Pb$_{3}$GeSn$_{2}$ in No. 156
functional: PET-OMat-S (machine-learned potential)
lowest zone-center optical phonon frequency (negative if imaginary): 18.06 1/cm

TeSe$_{5}$ in No. 5, at 3 gigapascals
functional: PBE
lowest zone-center optical phonon frequency (negative if imaginary): 48.59 1/cm

CdHgBr$_{2}$I$_{2}$ in No. 115
functional: PBE+D3(BJ)
lowest zone-center optical phonon frequency (negative if imaginary): 10.54 1/cm

eldfellite (NaFeS$_{2}$O$_{8}$)
functional: PET-OMat-S (machine-learned potential)
lowest zone-center optical phonon frequency (negative if imaginary): 54.52 1/cm

Ba$_{2}$LaNbO$_{6}$ in No. 12, under biaxial strain of -3.6% in the (001) plane
functional: r²SCAN
lowest zone-center optical phonon frequency (negative if imaginary): 100.5 1/cm

ZrAgZnC$_{2}$ in No. 119, at 6 gigapascals
functional: LDA
lowest zone-center optical phonon frequency (negative if imaginary): -52.38 1/cm

TiGeO$_{4}$ in No. 65, +1.6% biaxial strain in (001), no Poisson relaxation
functional: PBE
lowest zone-center optical phonon frequency (negative if imaginary): -71.06 1/cm

WC-type MoN in P-6m2, -3% biaxial strain in the (10-10) plane
functional: SevenNet-0 (machine-learned potential)
lowest zone-center optical phonon frequency (negative if imaginary): 282.2 1/cm

MoTaNbC3 in I4mm
functional: SevenNet-l3i5 (machine-learned potential)
lowest zone-center optical phonon frequency (negative if imaginary): -86.60 1/cm

Na$_{4}$Br$_{3}$Cl in No. 221
functional: PBEsol
lowest zone-center optical phonon frequency (negative if imaginary): 58.73 1/cm

hexagonal germanium(IV) oxide
functional: PBEsol
lowest zone-center optical phonon frequency (negative if imaginary): 120.3 1/cm
mean clamped-ion dielectric constant: 3.176
direction-averaged n(0): 1.782
birefringence (n$_{e}$ − n$_{o}$): 0.033
measured: refractive index = 1.708 (crystalline, 4-coordinated Ge, at 589 nm, mean over crystal directions if anisotropic), size of the birefringence = 0.04 (hexagonal); GeO2 (P42/mnm): electronic permittivity = 4.1 (in the basal plane)

Cs$_{2}$Sn$_{2}$Cl$_{3}$Br$_{3}$ in No. 99
functional: PET-OMat-S (machine-learned potential)
lowest zone-center optical phonon frequency (negative if imaginary): -94.24 1/cm

cubic sodium metatantalate in No. 221, uniaxial strain ∥ [001]: -3%
functional: PBE
lowest zone-center optical phonon frequency (negative if imaginary): -145.8 1/cm

TaNbN$_{2}$ in No. 164
functional: SevenNet-0 (machine-learned potential)
lowest zone-center optical phonon frequency (negative if imaginary): 72.40 1/cm

CaGa$_{2}$ in No. 194, +2% biaxial strain in (0001), no Poisson relaxation
functional: r²SCAN
lowest zone-center optical phonon frequency (negative if imaginary): 106.3 1/cm

HgZnSe2 in P3m1
functional: WC
lowest zone-center optical phonon frequency (negative if imaginary): 29.64 1/cm